{"formula": "W4S5Se3", "sg": "Cm, no. 8", "case": "Cm order with 45% unlike pairs", "xc": "PBE+D3(BJ)", "volume [Å³/atom]": 18.3}
{"formula": "Sr2TiHfO6", "sg": "P4/mmm", "case": "at 3 GPa", "xc": "optB88-vdW", "volume [Å³/atom]": 13.0}
{"formula": "Mg3CoSi2O8", "sg": "Pmc21, no. 26", "xc": "rigid-ion Morse (force field)", "volume [Å³/atom]": 10.6}
{"formula": "Fe2Pt3Ni3", "sg": "Cmmm, no. 65", "case": "at 20 GPa", "xc": "EAM (force field)", "volume [Å³/atom]": 11.1}
{"formula": "δ-Pd2Al3", "sg": "P-3m1", "case": "+1.5% biaxial strain in the (11-20) plane", "xc": "MEAM (force field)", "volume [Å³/atom]": 15.0}
{"formula": "B2 HfPt", "sg": "Pm-3m", "xc": "CHGNet 0.3.0 (machine-learned potential)", "volume [Å³/atom]": 18.5, "observed": "volume 16.85 Å³/atom (diffraction)"}
{"formula": "GaAl2Sb3", "sg": "P3m1, no. 156", "xc": "PBE+D3(BJ)-ATM+SOC", "volume [Å³/atom]": 29.1}
{"formula": "bcc lanthanum metal", "xc": "LAK", "volume [Å³/atom]": 43.1, "observed": "La (Fm-3m): volume 37.30 Å³/atom (diffraction)"}